Computed values

PBEsol predicts that monoclinic PdPtNiFe9 [#6] has a D_calc of 9.941 g/cm^3, an average nearest-neighbor distance of 2.460 angstrom, a lattice constant a of 5.023 angstrom, a b of 3.893 angstrom, a unit-cell edge length c of 7.438 angstrom and a cell angle beta (conventional cell) of 97.64 deg. LDA predicts that cubic cerium dioxide has a D_calc of 7.412 g/cm^3, an average nearest-neighbor distance of 2.322 angstrom, a lattice constant a of 5.363 angstrom and a minimum distance from Ce to any other atom of 2.322 angstrom. Experimentally, CeO2 (Fm-3m) has a density of 7.2 g/cm³ (theoretical (fully dense)) and a = 5.41 Å (fluorite, X-ray diffraction). PBEsol predicts that InGe [P63/mmc] has a D_calc of 6.605 g/cm^3, an average nearest-neighbor distance of 2.875 angstrom, a lattice constant a of 4.209 angstrom, a unit-cell edge length c of 6.142 angstrom and an avg. NN distance at the In site (6 neighbors) of 2.875 angstrom. rev-vdW-DF2 gives Mn2SbP2 [P63/mmc] a D_calc of 6.261 g/cm^3, an average nearest-neighbor distance of 2.371 angstrom, a lattice constant a of 3.191 angstrom, a unit-cell edge length c of 17.66 angstrom and an avg. NN distance at the Mn site (3 neighbors) of 2.284 angstrom. PBE predicts that monoclinic Hg3K2Ge2Se8 [#5] has a D_calc of 5.067 g/cm^3, an average nearest-neighbor distance of 2.555 angstrom, a lattice constant a of 10.26 angstrom, a b of 9.079 angstrom, a unit-cell edge length c of 10.27 angstrom and a cell angle beta (conventional cell) of 93.68 deg. Measurements on Hg3K2Ge2Se8 (orthorhombic) find a density of 5.659 g/cm³ (X-ray density). PBE+D3(BJ) predicts that tetragonal Sn5Mg3O8 [#99] has a D_calc of 4.792 g/cm^3, an average nearest-neighbor distance of 2.135 angstrom, a lattice constant a of 3.914 angstrom, a unit-cell edge length c of 17.97 angstrom and an avg. NN distance at the Mg site (4 neighbors) of 1.975 angstrom. LDA predicts that trigonal WCs4SO6 [#143] has a D_calc of 4.885 g/cm^3, an average nearest-neighbor distance of 2.108 angstrom, a lattice constant a of 6.478 angstrom, a unit-cell edge length c of 7.891 angstrom and an avg. NN distance at the S site (3 neighbors) of 1.537 angstrom. PBE predicts that tetragonal WMoSr2O8 [#82] has a D_calc of 5.340 g/cm^3, an average nearest-neighbor distance of 1.927 angstrom, a lattice constant a of 5.468 angstrom, a unit-cell edge length c of 12.13 angstrom and an avg. NN distance at the Sr site (8 neighbors) of 2.627 angstrom. PBEsol predicts that rhombohedral ZnPbTe2 [#166] has a D_calc of 7.986 g/cm^3, an average nearest-neighbor distance of 2.945 angstrom, a lattice constant a of 4.227 angstrom, a unit-cell edge length c of 21.28 angstrom and an avg. NN distance at the Te site (3 neighbors) of 2.865 angstrom. PBE gives cubic NiCdAg3Se4 [#215] ((110)-layered antiferromagnetic order) a D_calc of 5.915 g/cm^3 and an average nearest-neighbor distance of 2.566 angstrom. PBE predicts that trigonal InGa2As3 [#156] has a D_calc of 5.153 g/cm^3, an average nearest-neighbor distance of 2.517 angstrom, a lattice constant a of 4.170 angstrom, a unit-cell edge length c of 10.25 angstrom and an avg. NN distance at the In site (4 neighbors) of 2.627 angstrom. PBEsol predicts that rhombohedral Li7SbO6 [#146] has a D_calc of 3.422 g/cm^3, an average nearest-neighbor distance of 1.919 angstrom, a lattice constant a of 5.553 angstrom, a unit-cell edge length c of 14.52 angstrom and an avg. NN distance at the Sb site (6 neighbors) of 2.016 angstrom. Measurements on Li7SbO6 (R3) find a = 5.393, c = 15.084 Å (diffraction).